DFT results

[DFT (r2SCAN)] Al3GaS6 (space group Cm): cell volume per atom = 24.0 Å3/atom
[rVV10] Ti2CF2 MXene: cell volume per atom = 11.4 Å3/atom
[r2SCAN+rVV10] BaIrNiZn (space group R3m): cell volume per atom = 21.5 Å3/atom
[PET-OMAD-S (machine-learned potential)] Mo2As3 (space group C2/m): cell volume per atom = 16.9 Å3/atom
[SOGGA] MoW3Sb6 (space group Cm): cell volume per atom = 20.5 Å3/atom
[DFT (r2SCAN)] HgP2 (space group P43212): cell volume per atom = 23.0 Å3/atom
[DFT (PBEsol)] Sr2Zn4GeSi3 (space group P-4m2): cell volume per atom = 18.9 Å3/atom
[hybrid DFT (HSE06)] Pd5Zn (space group C2/m): cell volume per atom = 14.7 Å3/atom
[DFT (PBEsol)] ZrIrCuAl (space group F-43m): cell volume per atom = 15.3 Å3/atom
[DFT (r2SCAN)] InB4Sb5 (space group Imm2): cell volume per atom = 20.8 Å3/atom
[DFT (r2SCAN)] Ru2NiCuAl4 (space group I4mm): cell volume per atom = 12.8 Å3/atom
[DFT (PBEsol)] TiV3 (space group Cmcm): cell volume per atom = 13.8 Å3/atom
[PET-OMat-S (machine-learned potential)] Ag4Sn (space group I4/m): cell volume per atom = 19.1 Å3/atom
[r2SCAN+rVV10] palladium(II) selenite (PdSeO3) (space group P2_1/m): cell volume per atom = 14.9 Å3/atom [observed: volume 15.14 Å³/atom (193 K, diffraction)]
[r2SCAN+D3(BJ)] La2Ag2O5 (space group C2/m): cell volume per atom = 15.0 Å3/atom
[hybrid DFT (HSE06)] LiLuTe2 (space group R-3m): cell volume per atom = 27.7 Å3/atom